DFT results

ZrGeO4 (I41/a) by a learned potential, Reuss's bound at 300 K, on a structure that the potential relaxed and DFT didn't -> Reuss bulk modulus at 300 K from a machine-learning interatomic potential 232.4 GPa [experimental value: bulk modulus = 238 GPa (high-pressure angle-dispersive powder X-ray diffraction)]
TlY(BO₃)₂ (#148) by a learned potential, Reuss's bound at 300 K, on a structure that the potential relaxed and DFT didn't -> Reuss bulk modulus at 300 K from a machine-learning interatomic potential 148.3 GPa